r2SCANh run on Ga16AsN15 (P3m1, trigonal) finished: calculated energy gap = 1.64 eV
r2SCAN+rVV10 run on LiRhIn2 (110) (Fm-3m, cubic) finished: surface energy = 1.16 J/m^2
r²SCAN run on YMg2Ge2 (P4/mmm), (102) surface finished: surface energy = 0.95 J/m^2
r²SCAN run on KTlO2 (R-3m) finished: magnetization M = 0.00 μB per atom
HSE06 run on Mg26MnO27 (Fm-3m, cubic) finished: calculated energy gap = 4.48 eV
r²SCAN run on Cu26Au (Fm-3m) finished: mass density = 9.73 g/cm^3, signed distance to the hull of all other phases (positive above) = 9 meV per atom, cohesive energy E_c = 3.87 eV/atom, DOS(E_F) = 0.36 per eV per atom
r2SCANh run on InGa15N16 (P3m1, trigonal) finished: average volume per atom = 11.5 Å³/atom
r2SCAN+rVV10 run on Y2SbSe (110) (P4/mmm, tetragonal) finished: work function φ = 3.17 eV
r²SCAN run on ScAu (Pm-3m) finished: average volume per atom = 19.4 Å³/atom [expt.: volume = 19.14 Å³/atom (diffraction)]
r2SCAN+rVV10 run on Ba2CuO2Cl (R-3m, rhombohedral) finished: E_form = -2.38 eV/atom
r²SCAN run on Ga27SiAs26 (F-43m) finished: E_form = -0.42 eV/atom
r²SCAN run on LiSc2Re (110) (Fm-3m, cubic) finished: surface energy = 1.51 J/m^2